{"formula": "skutterudite-type nickel triphosphide", "case": "compare: mixture", "experiment": "volume = 14.92 Å³/atom (diffraction), formation enthalpy = -48 kcal/mol (298 K)", "xc": "DFT (PBEsol)", "volume in PBEsol [Å³ per atom]": 14.47, "formation energy in PBEsol [eV per atom]": -0.409}
{"formula": "FeCoAs", "sg": "F4̄3m, #216", "case": "compare: mixture", "xc": "DFT (PBEsol)", "volume in PBEsol [Å³ per atom]": 13.45, "formation energy in PBEsol [eV per atom]": -0.109, "largest moment on an atom in PBEsol [μB]": 2.76}
{"formula": "HfGe", "sg": "Fm3̄m, #225", "case": "compare: mixture", "xc": "DFT (PBEsol)", "volume in PBEsol [Å³ per atom]": 19.35, "formation energy in PBEsol [eV per atom]": -0.646}
{"formula": "Sc₁₈Hf₄Zn₄₁", "sg": "P3, #143", "case": "compare: mixture", "xc": "DFT (PBEsol)", "volume in PBEsol [Å³ per atom]": 16.72, "formation energy in PBEsol [eV per atom]": -0.339}
{"formula": "Co₂HfGe", "sg": "Fm3̄m, #225", "case": "compare: mixture", "xc": "DFT (PBEsol)", "volume in PBEsol [Å³ per atom]": 13.22, "formation energy in PBEsol [eV per atom]": -0.479, "largest moment on an atom in PBEsol [μB]": 1.01}
{"formula": "GeSi₈C₉", "sg": "P3m1, #156", "case": "compare: mixture", "xc": "DFT (PBEsol)", "volume in PBEsol [Å³ per atom]": 10.50, "formation energy in PBEsol [eV per atom]": -0.184}
{"formula": "Ba₅Pa₄O₁₅", "sg": "P3̄c1, #165", "case": "compare: mixture", "xc": "DFT (PBEsol)", "volume in PBEsol [Å³ per atom]": 16.84, "formation energy in PBEsol [eV per atom]": -3.382}
{"formula": "Ca6PtGa2", "sg": "P-62m", "case": "compare: mixture", "xc": "DFT (PBEsol)", "volume in PBEsol [Å³ per atom]": 27.69, "formation energy in PBEsol [eV per atom]": -0.448, "largest moment on an atom in PBEsol [μB]": 0.00}
{"formula": "Mo₅OsSi₁₂", "sg": "C2/m, #12", "case": "compare: mixture", "xc": "DFT (PBEsol)", "volume in PBEsol [Å³ per atom]": 13.20, "formation energy in PBEsol [eV per atom]": -0.535}
{"formula": "copper(I) orthovanadate (Cu₃VO₄)", "sg": "I4̄2m, #121", "case": "compare: mixture", "xc": "DFT (PBEsol)", "volume in PBEsol [Å³ per atom]": 11.26, "formation energy in PBEsol [eV per atom]": -1.205}
{"formula": "TcTe7S4O27F", "sg": "P1", "case": "compare: mixture", "xc": "DFT (PBEsol)", "volume in PBEsol [Å³ per atom]": 14.52, "formation energy in PBEsol [eV per atom]": -1.210, "largest moment on an atom in PBEsol [μB]": 2.04}
{"formula": "Sr3Y8CuF32", "sg": "Cm", "case": "compare: mixture", "xc": "DFT (PBEsol)", "volume in PBEsol [Å³ per atom]": 13.45, "formation energy in PBEsol [eV per atom]": -3.895, "largest moment on an atom in PBEsol [μB]": 0.68}